First-principles data

Formula & Symmetry & System & Theory & Result & experiment \\
\hline
C$_{30}$H$_{12}$O$_4$ & P$\bar{1}$ & at 8 GPa & HSE06+D3 & lattice parameter along the a axis 8.320 Å; b 8.901 Å; c-axis lattice parameter 11.00 Å; density 2.069 g/cm^3; average nearest-neighbor distance ⟨d$_{NN}$⟩ 1.205 Å; shortest bond length from H to its first coordination sphere 1.070 Å & C30H12O4 (P-1): a = 8.91, b = 9.404, c = 11.968 Å (single crystal, 100 K, synchrotron single-crystal X-ray diffraction, on the paper's own axes) \\
ordered Si$_{0.5}$Ge$_{0.4}$Sn$_{0.1}$ & Imm2 & at 4 GPa & HSE06 & lattice parameter along the a axis 3.921 Å; b 3.926 Å; c-axis lattice parameter 27.82 Å; density 4.262 g/cm^3; average nearest-neighbor distance ⟨d$_{NN}$⟩ 2.385 Å; shortest bond length from Ge to its first coordination sphere 2.378 Å & - \\
NaInO2 & R-3m & - & HSE06 & lattice parameter along the a axis 3.242 Å; c-axis lattice parameter 16.41 Å; density 5.662 g/cm^3; average nearest-neighbor distance ⟨d$_{NN}$⟩ 2.263 Å; shortest bond length from O to its first coordination sphere 2.202 Å; longest O bond length in the first coordination shell 2.447 Å & a = 3.235 Å (rhombohedral delafossite, hexagonal setting) \\
Ge6SSe2Te3 & C2/m & at 1 GPa & r2SCAN & lattice parameter along the a axis 21.02 Å; b 4.058 Å; c-axis lattice parameter 6.992 Å; density 5.950 g/cm^3; average nearest-neighbor distance ⟨d$_{NN}$⟩ 2.808 Å; shortest bond length from Se to its first coordination sphere 2.792 Å & - \\
SnGe$_2$STe$_2$ & Imm2 & - & r2SCAN & lattice parameter along the a axis 4.088 Å; b 6.029 Å; c-axis lattice parameter 13.35 Å; density 5.566 g/cm^3; average nearest-neighbor distance ⟨d$_{NN}$⟩ 2.734 Å & - \\
ordered Zn$_4$Al$_{0.5}$Ga$_{0.5}$ & C2/m & -1% biaxial strain in the (001) plane & r2SCAN & lattice parameter along the a axis 22.04 Å; b 2.825 Å; c-axis lattice parameter 4.713 Å; density 7.024 g/cm^3; average nearest-neighbor distance ⟨d$_{NN}$⟩ 2.654 Å; shortest bond length from Zn to its first coordination sphere 2.628 Å & - \\
Ti$_5$Ir & C2/m & - & r2SCAN & lattice parameter along the a axis 10.12 Å; b 3.063 Å; c-axis lattice parameter 6.668 Å; density 7.373 g/cm^3; average nearest-neighbor distance ⟨d$_{NN}$⟩ 2.682 Å; β (conventional cell) 109.8 deg & - \\
Ti$_2$WMoCo$_8$ & P3m1 & at 3 GPa & PBEsol & lattice parameter along the a axis 4.620 Å; c-axis lattice parameter 7.515 Å; density 10.13 g/cm^3; average nearest-neighbor distance ⟨d$_{NN}$⟩ 2.414 Å; shortest bond length from W to its first coordination sphere 2.680 Å; longest W bond length in the first coordination shell 2.817 Å & - \\